## Ba2Li2CS (space group P-6m2, hexagonal)
DFT-PBEsol results
volume: 21.4 Å³/atom

## SnPb5C2Ge4 (space group C2, monoclinic)
DFT-PBEsol results
volume: 26.3 Å³/atom

## Mg4SnGeSi2O12 (space group P1, triclinic)
DFT-PBEsol results
volume: 11.9 Å³/atom

## scandium gallium nitride (ScGaN2) (space group P3m1, trigonal)
DFT-PBE results
volume: 13.2 Å³/atom

## Ni-Ir compound NiIr (space group P4/mmm, tetragonal)
SevenNet-l3i5 (machine-learned potential) results
volume: 12.7 Å³/atom

## BiSb3Se2Te4 (space group Cm, monoclinic)
PBE+D3(BJ) results
volume: 30.9 Å³/atom

## aluminum indium phosphide (AlInP2) (space group P-4m2, tetragonal)
DFT-PBEsol results
volume: 22.7 Å³/atom

## gallium aluminum arsenide (GaAlAs2) (space group Cm, monoclinic)
MACE-MPA-0 (machine-learned potential) results
volume: 23.6 Å³/atom

## L12 PtAu3 (space group Pm-3m)
DFT-PBEsol results
volume: 16.7 Å³/atom

## MoSeTe (space group P63mc, hexagonal)
rev-vdW-DF2 results
volume: 22.8 Å³/atom

## BaSrGaVO6 (space group F-43m)
PET-MAD-S 1.6 (machine-learned potential) results
volume: 11.9 Å³/atom

## β-Zn2V2O7 (space group C2/m, monoclinic)
PET-MAD-S 1.6 (machine-learned potential) results
volume: 12.1 Å³/atom
measured: volume 12.71 Å³/atom (diffraction)

## Cs4SnGeI12 (space group R-3m)
DFT-r2SCAN results
volume: 45.1 Å³/atom

## Co-Fe compound Co3Fe (space group Pm-3m, cubic)
MEAM (force field) results
volume: 11.3 Å³/atom

## full-Heusler MnCo2Si
DFT (LDA) results
volume: 10.4 Å³/atom
measured: volume 11.09 Å³/atom (diffraction)

## AlSe (space group C2/m)
rev-vdW-DF2 results
volume: 25.7 Å³/atom

## ZrAsBr (space group P3m1, trigonal)
PBE+D3(BJ) results
volume: 25.3 Å³/atom

## HfSnO4 (space group I41/amd)
DFT-PBE results
volume: 13.2 Å³/atom

## copper gallium telluride (CuGaTe2) (space group R-3m, rhombohedral)
DFT-PBE results
volume: 23.0 Å³/atom

## AlGaI6O18 (space group P3)
r²SCAN+D3(BJ)-ATM results
volume: 14.2 Å³/atom

## silver indium telluride (AgInTe2) (space group R3m, rhombohedral)
DFT-PBEsol results
volume: 33.3 Å³/atom
measured: AgInTe2 (I-42d): volume 33.02 Å³/atom (diffraction)

## δ′-NbN
DFT-PBEsol results
volume: 10.4 Å³/atom
measured: volume 10.55 Å³/atom (diffraction)

## tantalum niobium vanadium oxide (TaNb2VO8) (space group C222, orthorhombic)
DFT-PBE results
volume: 13.0 Å³/atom

## S (space group Pm-3m)
DFT-PBEsol results
volume: 16.3 Å³/atom
measured: S (Fddd): volume 25.76 Å³/atom (298 K, diffraction)